crystal, space group, system, measured, theory, remark, result
Ca2OS, No. 115, -, -, rev-vdW-DF2, -, density 3.054 g cm⁻³; average nearest-neighbor distance 2.641 Å; a-axis lattice constant 4.585 Å; lattice parameter c 3.316 Å; mean Ca-site bond distance (CN = 4) 2.641 Å
CaFe2O4, No. 63, +1% strain applied along the [001] axis, -, SevenNet-0 (machine-learned potential), -, average volume per atom 11.2 Å3/atom
Cr2NbSi6, No. 21, -, -, PBE, -, largest Cr–ligand distance in the first coordination shell 2.681 Å
ZrHf2TiSi4, Pmm2, -, -, PET-OMAD-S (machine-learned potential), -, enthalpy of formation -0.57 eV atom⁻¹
N5NbTi4, No. 12, "biaxial ε∥ = +0.75%, (100) plane", -, PBE, -, theoretical energy band gap 0.00 eV
ferroelectric orthorhombic HfO2, -, -, HfO2 (P21/c): volume = 11.53 Å³/atom (diffraction), PBEsol, -, average volume per atom 11.0 Å3/atom
CGeSn2, No. 156, -, -, PBEsol, -, enthalpy of formation 0.65 eV atom⁻¹
Si-I, -, -, "band gap = 1.17 eV (diamond cubic, 0 K, literature experimental gap versus temperature)", GW (G₀W₀@PBE), -, theoretical energy band gap 1.14 eV
ordered MgS0.5Se0.5, No. 166, -, -, PET-MAD-S 1.6 (machine-learned potential), -, lowest zone-centre optic mode frequency (negative when imaginary) 139.9 cm-1
Al2Ni, No. 164, "biaxial ε∥ = +1%, (0001) plane", -, SevenNet-0 (machine-learned potential), -, lowest zone-centre optic mode frequency (negative when imaginary) 173.7 cm-1
Cd3MgTe5Zn, No. 8, "biaxial ε∥ = +2%, (001) plane", -, r²SCAN, -, me* 0.12 m0
Cu4NbTi, No. 216, "biaxial ε∥ = +3%, (001) plane", -, LDA, -, density of states within about 0.2 eV of the Fermi energy 1.642 states/eV per atom; strain energy 15.04 meV/atom; mean in-plane stress σ∥ (positive = tensile) 6.216 GPa
S2Se2VW, No. 156, cell parameters taken from TaWS2Se2, -, PBE, -, theoretical energy band gap 0.00 eV
β-BiI, -, -, band gap = 0.14 eV (ARPES on cleaved), HSE06@PBE, -, theoretical lowest direct band-gap energy E_dir 0.919 eV
ordered AlSe0.5S0.5, -, "two-dimensional (2D) nanosheet, under an in-plane biaxial strain of +2%", -, PBEsol, -, valence band maximum below the vacuum level 5.98 eV
GaInO3, No. 148, "biaxial ε∥ = -1%, (0001) plane", -, SevenNet-l3i5+D3(BJ) (machine-learned potential), -, lowest zone-centre optic mode frequency (negative when imaginary) 132.1 cm-1
O4SiZr, No. 65, -, -, LDA, -, theoretical lowest direct band-gap energy E_dir 1.469 eV
CuLi2RbS2, No. 187, -, -, LDA, -, theoretical energy band gap 0.00 eV
2H-CSi, -, "biaxial ε∥ = +1.5%, (0001) plane", unstrained CSi (P63mc): volume = 10.34 Å³/atom (diffraction), PET-OMat-S (machine-learned potential), -, average volume per atom 10.8 Å3/atom
AlAs3In2, No. 119, cell parameters taken from In2AlP3, -, PBEsol, without LO-TO splitting, highest-frequency Γ mode without LO–TO splitting 386 cm-1
Ga2Y, No. 191, -, volume = 21.10 Å³/atom (diffraction), SevenNet-0 (machine-learned potential), -, average volume per atom 21.2 Å3/atom
MgO4Sn2Zn, No. 129, -, -, optB86b-vdW, doubtful: it includes the strain energy of another functional's geometry, enthalpy of formation -1.69 eV atom⁻¹
O6Ti2Zr, No. 5, -, "O6Ti2Zr (srilankite, Pbcn): density = 4.77 g/cm³", PBEsol, -, density 2.476 g cm⁻³; average nearest-neighbor distance 1.824 Å; a-axis lattice constant 10.34 Å; lattice constant b 5.730 Å; lattice parameter c 6.407 Å; angle β between the conventional lattice vectors a and c 90.96 deg
ordered PbTe0.5S0.5, No. 69, at 4 GPa, -, PBE, -, density of states within about 0.2 eV of the Fermi energy 0.308 states/eV per atom
AgNi, No. 221, -, -, PBEsol, -, average volume per atom 13.5 Å3/atom
CdO6Sn2Zn, No. 146, -, -, PBEsol, -, me* 0.17 m0
Ga3N8V3, No. 6, +1.5% strain applied along the [001] axis, -, PBE, -, theoretical energy band gap 0.64 eV
FeMnNi3Pd3, No. 47, at 1.5 GPa, -, PBEsol, -, theoretical energy band gap 0.00 eV
HfO9Sr3TiZr, No. 38, "biaxial ε∥ = +0.75%, (100) plane", -, LDA, -, average volume per atom 13.1 Å3/atom
ordered Hf0.5Zr0.5N, No. 187, -, -, PW91, -, density of states within about 0.2 eV of the Fermi energy 0.270 states/eV per atom
IrMo4Nb2Pt, No. 6, +1.6% strain applied along the [010] axis, -, r²SCAN, -, density of states within about 0.2 eV of the Fermi energy 1.031 states/eV per atom; strain energy 5.045 meV/atom; σ_uniaxial (tensile > 0) 6.360 GPa
B2 MgAg, Pm-3m, -, volume = 18.00 Å³/atom (diffraction), PBEsol, -, average volume per atom 17.7 Å3/atom